First-principles data

tetragonal TiCo<sub>5</sub>Bi (space group P4/mmm, #123) by r2SCAN meta-GGA → atomic volume 14.9 Å3/atom
Ca38Mn7Bi15N15 (space group P4/mmm) by GGA-PBEsol → atomic volume 21.5 Å3/atom
orthorhombic Ba<sub>3</sub>RhAs<sub>3</sub> (space group Cmcm, #63) by r2SCAN meta-GGA → atomic volume 30.4 Å3/atom
Sc3Al5O12 (space group Ia-3d) by r2SCAN meta-GGA → atomic volume 9.9 Å3/atom
hexagonal Ni<sub>2</sub>SbTe (space group P-6m2, #187) by r2SCAN meta-GGA → atomic volume 17.7 Å3/atom
monoclinic SnOS (space group C2/c, #15) by r2SCAN+rVV10 → atomic volume 18.8 Å3/atom
tetragonal FeS (space group I-4m2, #119) by r2SCAN+rVV10 → atomic volume 18.5 Å3/atom; vs expt.: FeS (P-62c): volume = 15.11 Å³/atom (diffraction)
tetragonal HfSi<sub>3</sub> (space group I4/mmm, #139) by r2SCAN meta-GGA → atomic volume 17.5 Å3/atom